DFT results

We ran HISS on Ge2Ni4Si2Zr3 (space group Immm) (under biaxial strain of +1% in the (010) plane) and found that its average DOS within approximately ±0.4 eV of the Fermi level is 0.254 states/eV per atom, its ΔE vs. the undeformed cell is 3.292 meV/atom and its direction-averaged in-plane stress σ_ip (positive for tension) is 3.519 GPa. When ordered Cs0.5Rb0.5H (space group P4/mmm) (+2.4% (110) biaxial strain, out-of-plane dimension fixed) is calculated with PBEsol, the average nearest-neighbor distance is 3.154 Å, the minimum first-shell coordination distance d_min of Cs is 3.209 Å and the longest center-to-vertex distance in the Cs coordination polyhedron is 3.259 Å. We ran BEEF-vdW on SrAu4Sn (space group F-43m) and found that its mean atomic volume is 23 Å³ per atom. We ran HISS on CoIn2 (space group Fddd) (uniaxially strained by -1.5% along [001]) and found that its mean atomic volume is 17 Å³ per atom. As measured, unstrained CoIn2 (Fddd) has a volume of 18.46 Å³/atom (diffraction). We ran r2SCAN on PtV3 (space group Pm-3m) and found that its mean atomic volume is 14 Å³ per atom. In the lab, it shows a volume of 15.04 Å³/atom (diffraction). We ran PET-OMat-S (machine-learned potential) on Fe6Ge4Si2Ti (space group P6/mmm) and found that its ΔE_f is -0.3 eV/atom. We ran r2SCAN on ordered Hf0.5Ti0.5Nb0.5Ta0.5C2 (space group P-1) (under biaxial strain of -0.8% in the (100) plane) and found that its longest center-to-vertex distance in the Hf coordination polyhedron is 2.272 Å and its strain perpendicular to the (100) plane is 0.449 %. We ran MACE-MPA-0 (machine-learned potential) on Bi2O6Pb (space group P-31m) and found that its mean atomic volume is 17 Å³ per atom. We ran PBEsol on CoFe5Ni2 (space group I4/mmm) (under biaxial strain of +2% in the (001) plane) (remark: doubtful) and found that its ΔE vs. the undeformed cell is 7.042 meV/atom. When AlFe4Si3 (space group P4/mmm) (under biaxial strain of -2.4% in the (100) plane) is calculated with r2SCAN, the optical reflectivity at a wavelength of 589 nm is 44.96 %, the real part of the complex refractive index at 589 nm is 3.906, the optical constant k at λ = 589 nm is 2.077, the real part of the complex refractive index at 193 nm is 3.343 and the optical constant k at λ = 193 nm is 1.644. We ran MEAM (force field) on CrNi7 (space group P4/mmm) and found that its lowest zone-centre optic mode frequency (negative when imaginary) is 155.9 cm⁻¹. When YLuNi2In4 (space group Amm2) is calculated with r2SCAN, the mean atomic volume is 20 Å³ per atom.